Simulation summary

We ran DFT-PBE on CuGeO2 [P3m1] and found that its density is 5.189 g/cm^3, its average distance from each atom to its closest neighbor is 1.964 Å, its a-axis lattice constant is 3.490 Å, its unit cell dimension c is 5.103 Å and its mean interatomic distance between germanium and its 4 nearest neighbouring atoms is 2.003 Å.
We ran PBE+D3(BJ) on a 2D form of InSe (indium monoselenide) (two layers, turned 180°, Se over Se) and found that its calculated direct band gap is 1.272 eV.
We ran DFT-PBEsol on ordered Mg0.5Cd0.5SiAsP [P-4] (2 + 2 superlattice) and found that its E_form is -0.25 eV/atom.
We ran DFT-PBEsol on Co2PdPtNi2 [P3m1] (2 + 2 superlattice) and found that its E_form is 0.05 eV/atom.
When a 2D form of Bi2SeTe2 is calculated with MS2 (remark: doubtful), the conduction band minimum below the vacuum level is 4.84 eV.
We ran DFT (r2SCAN) on a 2D form of InSbSe2Te (two layers, parallel, Te over a deeper Se) (remark: doubtful) and found that its ionisation energy is 5.89 eV.
When Zn3Hg2CdSe3S3 [Cm] (2 + 2 superlattice) is calculated with DFT-PBE, the mean atomic volume is 25.1 Å^3/atom.
When a 2D form of MgCl2 (magnesium chloride) (two layers, parallel, Cl over a deeper Cl) is calculated with r2SCAN+D4, the conduction band minimum below the vacuum level is 1.80 eV.
We ran MACE-MPA-0 (machine-learned potential) on Bi4O4TeS [P4/mmm] (1 + 1 superlattice) and found that its mean atomic volume is 19.3 Å^3/atom.
We ran DFT (LDA) on Ga2AgCuO4 [P3m1] (2 + 2 superlattice) and found that its E_form is -1.26 eV/atom.
When NbTaHfC3 [P3m1] is calculated with revPBE, the density of states N(E) averaged over approximately E_F ± 0.4 eV is 0.279 states/eV per atom.
When ordered W0.5Mo0.5SeS [P-6m2] (2 + 2 superlattice) is calculated with DFT (LDA) (remark: doubtful), the mean high-frequency relative permittivity is 13.52 and the orientationally averaged refractive index in the long-wavelength limit is 3.677.
When ordered Ba0.5Sr0.5Cl2 [Pmmn] (2 + 2 superlattice) is calculated with DFT (LDA), the B_0 is 43 GPa.
We ran DFT-PBEsol on 4H-silver [P63/mmc] and found that its density of states N(E) averaged over approximately E_F ± 0.4 eV is 0.269 states/eV per atom.
When InNaSe2 [I-42d] is calculated with DFT (r2SCAN), the hole effective mass m_h* harmonically averaged over directions is 0.571 mₑ.
We ran PBE+D3(BJ) on a 2D form of CuI (copper(I) iodide) and found that its conduction band minimum below the vacuum level is 2.62 eV.
When ordered SnSSe0.75Te0.25 [P3m1] is calculated with PBE+D3(BJ), the mean atomic volume is 24.5 Å^3/atom.
When ordered Ba0.5Sr0.5Zr0.5Ti0.5O3 [Pmm2] (2 + 2 superlattice) is calculated with DFT-PBEsol, the electron band mass is 1.86 mₑ.
When RuCoO3 [R3c] is calculated with DFT (r2SCAN) (remark: not the ground state), the density of states N(E) averaged over approximately E_F ± 0.4 eV is 0.492 states/eV per atom, the spin polarization P close to the Fermi level is -63.85 % and the maximum spin magnetic moment on a single atom is 2.621 μB.
When a sheet of Al2SeS (two layers, parallel, Se over S) is calculated with PBE+D3(BJ) (remark: doubtful), the conduction band minimum below the vacuum level is 4.12 eV.
We ran MACE-MPA-0 (machine-learned potential) on AlCdC2Ni6 [P4/mmm] (2 + 2 superlattice) and found that its E_form is -0.10 eV/atom.
When a 2D form of ScSbTe3 (two layers, turned 180°, Te over Te) is calculated with r2SCAN+rVV10 (remark: doubtful), the conduction band minimum below the vacuum level is 3.48 eV.
When Cd2EuSbAs [P-3m1] (2 + 2 superlattice) is calculated with DFT-PBE, the net spin moment is 1.39 μB per atom.
We ran DFT-PBEsol on hexagonal close-packed iridium and found that its mean atomic volume is 14.1 Å^3/atom. Experimentally, Ir (Fm-3m) has a volume of 14.15 Å³/atom (diffraction).